Simulation summary

Formula, Symmetry, System, Functional, Remark, Result, expt.
1T-hafnium(IV) selenide, "P-3m1, No. 164", -, hybrid DFT (HSE06), -, calculated band gap 0.90 eV, band gap = 1.1 eV
Li6Fe5NiO12, "C2/m, No. 12", -, PBE+U, -, largest spin moment on one atom 4.280 μB, -
ordered InP0.2As0.8, "R3m, No. 160", -, r2SCAN+D3(BJ), doubtful: the gap is so narrow that the bands may be inverted, hole mass (harmonic mean over directions) 0.057 m_e, -
CrNbO4, Cmcm, on the lattice of CrVO4, SCAN, -, mean electron effective mass 0.81 m_e, -